Calculated properties

| crystal | symmetry | case | functional | theoretical band gap [eV] | lab value |
|---|---|---|---|---|---|
| Ga2AsSb (11-20) surface | P3m1 | 10.6-Å-thick slab | HSE06 | 1.30 | bulk GaAs0.5Sb0.5 (alloy, F-43m): band gap 0.81 eV |
| aluminum arsenate | I-4 | - | PBEsol | 4.38 | - |
| VTaC2 (11-20) surface | R-3m | 9.2-Å-thick slab | BLYP | 0.00 | - |
| GeSiO4 (1 1 0) surface | C2221 | 15.0-Å-thick slab | HSE06@PBE | 5.89 | - |
| TiO2-II | Pbcn | (010) surface, 8.4 Å film | HSE06 | 4.13 | TiO2 (Pbcn): band gap 3.18 eV (powder, nanostructure, valence-loss EELS and UV-VIS diffuse reflectance) |
| nickel carbide (10-10) surface | R-3c | 5.2-Å-thick slab | LDA | 0.00 | - |
| Pt2GeSi | P21/c | (001) surface, 3.7 Å film | PBEsol | 0.00 | - |
| Ga3In2P2Sb3 | Imm2 | - | LDA | 0.00 | - |
| wurtzite cadmium selenide (10-10) surface | - | 14.9-Å-thick slab | PBE+D4 | 1.07 | bulk CdSe (P63mc): band gap 1.7 eV (300 K) |
| indium monoselenide (0 1 0) surface | Pnnm | 16.7-Å-thick slab | SCAN | 0.00 | bulk InSe (phase not stated): band gap 1.2 eV (approximate) |
| AlScN2 (0 1 0) surface | Cm | 5.1-Å-thick slab | PBEsol | 1.80 | - |
| PtSSe | P21/m | 2D sheet, 2L | PBE+D3(BJ) | 0.46 | - |
| TaW2 (10-10) surface | P-3m1 | 7.9-Å-thick slab | WC | 0.00 | - |
| LiNaC2 (1 0 0) surface | Imm2 | 4.1-Å-thick slab | HSE06@PBE | 4.85 | - |
| Pb3STe2 (1 0 0) surface | I4/mmm | 4.5-Å-thick slab | r2SCANh | 1.79 | - |
| Ti3Mo4 | C2/m | - | PBE | 0.00 | - |